Simulation summary

hybrid DFT (HSE06) predicts that the point defect $\mathrm{Au_{Ni}}$ in orthorhombic rubidium cobalt nickel sulfide (Rb$_{2}$Co$_{2}$NiS$_{4}$) [Fmmm] (1 out of 4) has a calculated widest gap near the Fermi level of 1.074 eV, a calculated gap between filled and empty levels of 1.074 eV, a net spin moment of the cell of 9 μB and a largest spin moment on one atom of 1.101 μB.

hybrid DFT (HSE06) predicts that the point defect $\mathrm{La_{Ba}}$ (site 3 of 3) in rhombohedral barium yttrium oxide (Ba$_{3}$Y$_{4}$O$_{9}$) [R3] (16.7% La-doped) has a calculated widest gap near the Fermi level of 3.699 eV, a calculated gap between filled and empty levels of 1.089 eV, a net spin moment of the cell of 1 μB and a largest spin moment on one atom of 0.080 μB. In the lab, undoped Ba3Y4O9 (R3) shows a band gap of 5.59 eV (powder, diffuse reflectance).

DFT-LDA gives the point defect $\mathrm{S_{P}}$ (site 1 of 2) in rhombohedral Ga$_{7}$P$_{6}$As [R3] (1 out of 12) a calculated widest gap near the Fermi level of 1.140 eV and a calculated gap between filled and empty levels of 0.000 eV.

PBEsol+D3(BJ) predicts that hexagonal cesium lanthanum telluride (CsLaTe$_{2}$) [P6$_{3}$/mmc] has a calculated widest gap near the Fermi level of 1.619 eV and a calculated gap between filled and empty levels of 1.619 eV.